DFT results

AuAgB4C4 in P2/m was studied in PET-MAD-S 1.6 (machine-learned potential) (remark: without LO-TO splitting), where its ω$_{max}$(Γ) equals 1048 cm-1. Ca$_4$As$_2$Se in No. 187 was studied in r²SCAN, where its directionally averaged hole effective mass (harmonic mean) equals 0.990 m₀. Ag$_2$Au$_2$PF in No. 99 (external pressure of 10 GPa) was studied in GGA-PBE, where its N(E) within ~0.2 eV of E$_F$ equals 0.381 states/eV per atom. PdNi$_7$ in No. 12 was studied in PET-OMat-S (machine-learned potential) (remark: without LO-TO splitting), where its ω$_{max}$(Γ) equals 299 cm-1. Within GGA-PBE, ScSbTe$_3$ in No. 9 is found to have a directionally averaged hole effective mass (harmonic mean) of 0.471 m₀. Within GGA-PBEsol, beta-HGaO$_2$ ((001) in-plane biaxial strain of -1%) is found to have an atomic volume of 7.7 A^3/atom. In experiments on unstrained HGaO2 (Pnma), the volume is 8.19 Å³/atom (diffraction). Within HSE, Ga2O3 in R-3c (on the lattice of Al2O3) is found to have a calculated E$_{gap}$ of 5.82 eV. Experimentally, unstrained Ga2O3 (α, corundum, R-3c) has a band gap of 5.1 eV. Within GGA-PBE, Cs2BiAsO4 in C2 is found to have a formation energy per atom of -1.36 eV/atom. GaTa in No. 65 was studied in GGA-PBEsol, where its min. optical phonon freq. at Γ (imag. as negative) equals 46.12 cm-1. TaMoN in No. 119 was studied in PET-OMAD-S (machine-learned potential), where its atomic volume equals 12.3 A^3/atom. In experiments on TaMoN (P4/nmm), the volume is 12.34 Å³/atom (diffraction). Within GGA-PBE, W$_2$SeS$_6$O$_3$ in No. 65 is found to have an atomic volume of 22.2 A^3/atom. LiCaHGeO$_4$ in No. 4 was studied in GGA-PBEsol, where its mean distance between the germanium site and the 4 closest atoms equals 1.772 Å. ordered Mg$_{0.5}$Cd$_{0.5}$S$_{0.5}$Te$_{0.5}$ in No. 156 ((0001) in-plane biaxial strain of +3%) was studied in PET-OMAD-S (machine-learned potential), where its ΔE vs. the undeformed cell equals 10.57 meV per atom and its ⟨σ$_∥$⟩ (tension positive) equals 1.909 GPa. Within GGA-PBE, RuAg in P-6m2 (on the lattice of CoAg) (remark: doubtful) is found to have a N(E) within ~0.2 eV of E$_F$ of 1.339 states/eV per atom, a max. atomic spin moment m$_s$ of 0.000 μB and an electron spin polarization in an energy window around E$_F$ of 7.28 %. Within PET-MAD-S 1.6 (machine-learned potential), Y$_4$IrCuZn$_2$ in No. 166 (remark: without LO-TO splitting) is found to have an ω$_{max}$(Γ) of 176 cm-1. Within PET-OMAD-S (machine-learned potential), TiAlNb$_5$Ru$_7$ in No. 38 (+3% [010] uniaxial strain) is found to have an atomic volume of 15.1 A^3/atom. Ba$_2$VO$_3$F in No. 129 was studied in PBE+U, where its magnetic moment per atom equals 0.29 μB/atom. ZrPtSe$_4$ in No. 13 (ε$_{biax}$ = +1% in the (100) plane, all other strains zero) was studied in HSE06@PBE, where its calculated E$_{gap}$ equals 0.83 eV. Within GGA-PBEsol, ordered AlTa$_{0.5}$Nb$_{0.5}$O$_4$ in No. 3 is found to have an atomic volume of 10.0 A^3/atom. A free-standing 2D crystal of CdInAlSe$_4$ was studied in TPSS, where its E$_{vac}$ − E$_{VBM}$ equals 5.04 eV. Within MACE-MPA-0 (machine-learned potential), Sn4SiGe5 in R3m is found to have an atomic volume of 27.6 A^3/atom. Within HSEsol, Sc$_3$Ga$_2$AlN$_6$ in No. 8 is found to have a calculated minimum direct band gap of 3.290 eV. Within PBE+D3(BJ), ordered W$_{0.75}$Mo$_{0.25}$S$_{1.25}$Se$_{0.75}$ in No. 6 is found to have a lattice constant a of 5.534 Å, a unit cell dimension b of 3.197 Å, a cell parameter along the c axis of 12.38 Å, a D$_{calc}$ of 7.918 g/cm^3, a mean NN distance of 2.436 Å and an angle between the a and c axes of the conventional cell of 90.03 degrees. SrBiO$_2$Br in No. 63 was studied in GGA-PBE, where its calculated minimum direct band gap equals 3.481 eV.